Calculated properties

crystal; symmetry; case; observed; method; remark; result
ordered In0.25Ga0.75S; P3m1; -; -; PBE+D3(BJ); -; mean electron effective mass 0.18 m_e
rutile CrO2; P4_2/mnm; [001] axis strained uniaxially by +1%; unstrained CrO2 (P42/mnm): volume 9.50 Å³/atom (diffraction); SevenNet-0 (machine-learned potential); -; volume 10.1 Å³/atom
AlLaO3; Imma; -; -; PBEsol+D3; doubtful: it includes the strain energy of another functional's geometry; energy relative to the R-3c structure -0.05 meV/atom
Nb4Te3SSe4; -; sheet, +0.8% uniaxial strain along a shortest lattice vector; -; DFT-LDA; doubtful; work function 5.18 eV
AgInTe2; P-42_1m; under biaxial strain of +3% in the (100) plane; -; r²SCAN; doubtful; density of states within about 0.2 eV of the Fermi level 0.183 states/eV per atom
SiC7; P-43m; -; -; revTPSS; -; formation energy 0.40 eV/atom
hexagonal close-packed Ti; -; under biaxial strain of +1% in the (0001) plane; -; r²SCAN; without LO-TO splitting; highest zone-center phonon frequency 180 cm-1
PbNa2O2; P2_12_12_1; -; -; SevenNet-l3i5+D3(BJ) (machine-learned potential); -; "shear modulus (Hill average) 17.60 GPa; Young's modulus (Hill average) 42.19 GPa; Poisson's ratio (Hill average) 0.199; longitudinal speed of sound in a polycrystal 2.853 km/s; transverse speed of sound in a polycrystal 1.750 km/s; elastic Debye temperature 226.0 K"
SnVTi2Se8; P-3m1; under biaxial strain of -2.4% in the (0001) plane; -; PBE+D3(BJ); -; net magnetic moment 0.08 μB/atom
Ni3Al7; Im-3m; -; -; MACE-MPA-0 (machine-learned potential); without LO-TO splitting; highest zone-center phonon frequency 360 cm-1
Fe3Cu7Sn3; P63; -; -; GGA-PBE; -; volume 14.4 Å³/atom
ordered Ge0.5Si2.5N4; Pm; +1.12% shear, axes [001] and [010]; -; GGA-PBE; -; mean electron effective mass 0.46 m_e